Formula	Symmetry	Case	Method	Cell volume per atom [A^3/atom]	measured
Li3TaSe2Te2	Cmm2	+1.5% uniaxial strain along [010]	PET-OMat-S (machine-learned potential)	34	-
orthorhombic NbTaN2	Pmma, No. 51	-	PBEsol	10	-
cubic WO2	Fm-3m, No. 225	-0.5% (001) biaxial strain	PET-MAD-S 1.6 (machine-learned potential)	10	unstrained WO2 (P21/c): volume 11.09 Å³/atom (diffraction)
monoclinic Ga2Ni2MgLa	C2/m, No. 12	-	PBEsol	18	-
rhombohedral OsKF6	R-3, No. 148	-	r²SCAN	15	volume 15.14 Å³/atom (diffraction)
orthorhombic PtNiZn2Y2Ge4	C222, No. 21	-	PET-OMat-S (machine-learned potential)	18	-
monoclinic AlGa2N2Sb	Cm, No. 8	-	PET-OMat-S (machine-learned potential)	16	-
cubic AgSr2As	Fm-3m, No. 225	-	MS2	28	-